crystal	symmetry	theory	V/N [Å³/atom]	experimental value
GeSiTa	P4/nmm	PET-OMat-S (machine-learned potential)	15.6	-
CuNi	I41/amd	EAM (force field)	11.3	-
zinc-blende GaP	F-43m	GGA-PBEsol	20.1	volume = 20.24 Å³/atom (diffraction)
SnGeSi4	I-4m2	GGA-PBEsol	22.6	-